DFT results

According to r²SCAN+rVV10, the Li2H3IO6 (10-11) surface [P63] has a surface energy of 0.6 J/m^2.

At the HSE06 hybrid DFT level, Pr3Al3V2O12 [Ia-3d] (remark: 4f levels left out) shows a computed E_g^dir of 3.20 eV.

At the r²SCAN+U level, FeAlO3 [C2/m] shows a density of 4.18 g/cm3 and an energy above the lowest-energy combination of other phases of 49 meV/atom.

At the r²SCAN+rVV10 level, ordered Mg0.75Zn0.25Se [P-43m] shows an incompressibility of 54 GPa.

According to HSE06 hybrid DFT, LiRh8CuIn10 [P4/m] has a computed energy band gap of 0.0 eV.

At the r2SCAN meta-GGA level, the BiBeB3O7 (011) surface [Pc] shows a surface energy of 1.2 J/m^2.

At the r2SCAN meta-GGA level, the NiZnAl2 (311) surface [Fm-3m] (spin polarisation off) shows a surface energy of 0.5 J/m^2.

At the r²SCAN+rVV10 level, Pb3Zr2TiO12 [P2/c] shows a ΔE_f of -2.3 eV per atom.

According to r²SCAN+rVV10, with faces that a learned potential relaxed and DFT didn't, Zr2Ge2SbTe [P4/nmm] has a formation energy of a 5 nm nanoparticle from MLIP-relaxed slabs (no DFT relaxation) of -0.632 eV per atom.

At the r2SCAN meta-GGA level, Ti4ON3 [Pm-3m] shows a net magnetization of 0.0 Bohr magnetons per atom.

At the HSE06 hybrid DFT level, ordered ZnSe0.875S0.125 [F-43m] shows a computed fundamental gap including spin–orbit effects of 2.34 eV.

At the r²SCAN+rVV10 level, Hg3AsS4Cl [P63mc] shows an incompressibility of 36 GPa.

According to HSE06 hybrid DFT, Li2Tl3AgIn6Se12 [I-4] has a computed energy band gap of 1.0 eV.

According to r2SCAN meta-GGA, the SrRhGe3 (100) surface [I4mm] has a ΔE_ads of undissociated H2 at the r²SCAN level of -0.37 eV.

At the r2SCAN meta-GGA level, LiNi3Sn2 [Pnnm] shows a modulus of rigidity of 50 GPa and an elastic modulus of 133 GPa.

At the r²SCANh level, Mn13Ge2I24 [P-3] shows a computed fundamental gap including spin–orbit effects of 1.99 eV, a density of 4.77 g/cm3 and an energy above the lowest-energy combination of other phases of 106 meV/atom.

At the r2SCAN meta-GGA level, the (011) surface of SrCeGd11Cu3O24 [P-1] (remark: may be polar) shows a surface energy of 1.0 J/m^2.

According to r2SCAN meta-GGA, TaAu2 [I4/mmm] has a modulus of rigidity of 51 GPa and an elastic modulus of 139 GPa.

According to r2SCAN meta-GGA, Pt5Ge2 [C2/c] has a density of 16.39 g/cm3, an energy above the lowest-energy combination of other phases of 4 meV/atom, a cohesive energy E_c of 5.51 eV per atom and a Fermi-level density of states of 0.47 per eV per atom.

According to HSE06+MBD-FI (on r²SCAN+rVV10's structures), BiMnSbSeS3 [Cmc21] (scheme: MBD-FI, parts: layers) has a HSE06 exfoliation energy per unit area with many-body dispersion (MBD-FI) of 22.2 meV/Å^2.

According to the study of doping limits (r²SCAN, against HSE06's band edges), LiBaAlAs2 [Fddd] has a VBM-referenced Fermi energy at the hole-doping limit of 0.09 eV and an n-type doping limit below the conduction band minimum of -0.21 eV.

At the HSE06 hybrid DFT level, lithium iron phosphate [Pnma] shows a volume per atom of 10 Å3/atom. Experiment gives it a volume of 10.41 Å³/atom (293 K, diffraction).

According to r2SCAN meta-GGA, V7Te [Fd-3m] has a ΔE_f of -0.1 eV per atom.

At the r2SCAN meta-GGA level, the BiZn6Al6Ir5O24 (0001) surface [P-3m1] shows a work function of 2.8 eV.